Computed values

Task: estimate the r²SCAN result for ordered AcZr0.5Ti0.5O3 (P2_1/c, No. 14).
Answer: net magnetic moment μ 0.00 Bohr magnetons per atom

Task: estimate the r²SCAN result for Na5Ti2Sb4 (C2, No. 5).
Answer: net magnetic moment μ 0.00 Bohr magnetons per atom

Q: What does r²SCAN+rVV10 give for GdAgGe (P-62m, No. 189) (remark: the magnetic order is undecided)?
A: The largest local moment is 7.11 Bohr magnetons, the spontaneous magnetization is 0.44 T, the magnitude of the spin polarization at the Fermi level is 11 % and the ferromagnetic stabilization energy relative to the lowest competing magnetic order is -9 meV per magnetic atom.

Task: estimate the r²SCAN result for AlF3 (I-42d, No. 122).
Answer: volume 9.7 Å3/atom
Measurements on AlF3 (R-3c) find a volume of 10.92 Å³/atom (diffraction).

Task: estimate the r²SCAN+D4 result for ordered PBr0.5Cl3.5 (P2_1, No. 4).
Answer: heat of formation -0.73 eV per atom

Task: estimate the r²SCAN result for CaNiF6 (R-3, No. 148).
Answer: decomposition energy per F2 released 1.82 eV per molecule and mass loss as F2 in the first decomposition step 8.9 %

Q: What does r²SCAN give for TiCrGe (P-62m)?
A: The largest local moment is 2.46 Bohr magnetons, the spontaneous magnetization is 0.45 T, the magnitude of the spin polarization at the Fermi level is 6 % and the ferromagnetic stabilization energy relative to the lowest competing magnetic order is 91 meV per magnetic atom.

Q: What does r²SCAN give for Y2Pd3ZnSi2 (P2_1, No. 4)?
A: The shear modulus of elasticity is 38 GPa and the E-modulus is 104 GPa.

Q: What does r²SCAN+rVV10 give for TlInO2Cl2 (Pmm2, No. 25)?
A: The heat of formation is -1.29 eV per atom.

Task: estimate the r²SCAN+rVV10 result for BiCdO2I (I4mm).
Answer: volume 20.4 Å3/atom

Q: What does HSE06 give for cubic antiperovskite Ca3BiN?
A: The calculated Eg (direct) is 1.03 eV.

Task: estimate the r²SCAN result for KBaAg2O4 (P4/mmm, No. 123).
Answer: volume 16.0 Å3/atom

Q: What does r²SCAN+U give for Cs2CoO3 (C2/m, No. 12)?
A: The heat of formation is -1.36 eV per atom.

Task: estimate the r²SCAN+rVV10 result for ordered KCd0.5Zn0.5P (Ibam, No. 72).
Answer: calculated bandgap energy 0.90 eV

Task: estimate the r²SCAN+rVV10 result for ordered Cs0.5Li0.5MnAs (P4/nmm, No. 129).
Answer: volume 22.8 Å3/atom

Q: What does r²SCAN+rVV10 give for ordered ZrI0.5Br1.5 (R3, No. 146)?
A: The volume is 29.6 Å3/atom.

Task: estimate the r²SCAN result for Mn2Fe2AuZn (P4/nmm, No. 129).
Answer: largest local moment 3.85 Bohr magnetons, spontaneous magnetization 0.00 T, magnitude of the spin polarization at the Fermi level 0.0 % and ferromagnetic stabilization energy relative to the lowest competing magnetic order -114 meV per magnetic atom

Task: estimate the r²SCAN result for MgFeS2 (R-3m).
Answer: density 3.57 g/cc, formation energy with respect to competing phases 116 meV/atom and crystal binding energy relative to isolated atoms 4.07 eV per atom

Q: What does PBE give for TmMgZn (P-62m, No. 189) (remark: 4f moments left out)?
A: The net magnetic moment μ is 0.00 Bohr magnetons per atom.

Task: estimate the DD-r²SCANH with spin-orbit coupling result for RbBF4 (P4_2/nmc, No. 137).
Answer: calculated bandgap energy 14.69 eV

Task: estimate the PBEsol, quasi-harmonic to first order result for Li2LaPd2 (I4/mmm).
Answer: αL (directional mean, 300 K, PBEsol) 16.5 ppm/K, average Grüneisen parameter at 300 K (PBEsol) 1.31, αa at 300 K (PBEsol) 9.8 ppm/K, αb (300 K, PBEsol) 9.8 ppm/K and CTE ∥ c at 300 K (PBEsol) 30.1 ppm/K

Task: estimate the r²SCAN result for KOCN (Ima2, No. 46).
Answer: calculated Eg (direct) 5.52 eV

Q: What does r²SCAN give for Ti4Mo2IrCu (P4/mmm)?
A: The density is 8.86 g/cc, the crystal binding energy relative to isolated atoms is 5.53 eV per atom and the N(EF) is 0.41 per eV per atom.

Task: estimate the r²SCAN+rVV10 result for Sc2S3 (Pbcn, No. 60).
Answer: volume 20.4 Å3/atom

Q: What does PBEsol, harmonic give for LaPtGe (P-6m2, No. 187)?
A: The minimum PBEsol ω_opt at Γ (< 0 if imaginary) is 96 1/cm, the GGA-PBEsol frequency of the top Gamma-point phonon excluding the LO shift is 194 1/cm, the PBEsol frequency of the softest cell-doubling mode (negative values denote imaginary modes) is -41 1/cm, the largest imaginary phonon frequency from PBEsol (shown as negative, 0 if none) is -41 1/cm and the highest phonon frequency calculated with PBEsol is 221 1/cm.

Task: estimate the DD-r²SCANH with spin-orbit coupling result for CdSb2O6 (P-31m).
Answer: offset of the lowest direct gap above the band gap computed with DD-r²SCANH 0.35 eV

Task: estimate the PBE force theorem, mean field result for VMnRh2 (Fm-3m, No. 225) (transition: Curie).
Answer: mean-field Curie temperature from the magnetic force theorem 413 K

Task: estimate the the RPA on formation and cohesion (on PBEsol's orbitals) result for ZrZnAl2 (P4_2/mmc, No. 131) (remark: from hcp Zr).
Answer: E_f (RPA) -0.51 eV per atom

Q: What does r²SCAN give for KLaF4 (I41/amd)?
A: The high-frequency dielectric constant ε∞ (r2SCAN) is 2.26.

Q: What does HSE06 give for Y2TeSe2 (Immm, No. 71)?
A: The calculated bandgap energy is 2.22 eV.

Q: What does PBEsol give for TiV4C4 (I4/m)?
A: The net magnetic moment μ is 0.00 Bohr magnetons per atom.

Q: What does r²SCAN give for BaPd4Ge4 (I422)?
A: The volume is 20.0 Å3/atom.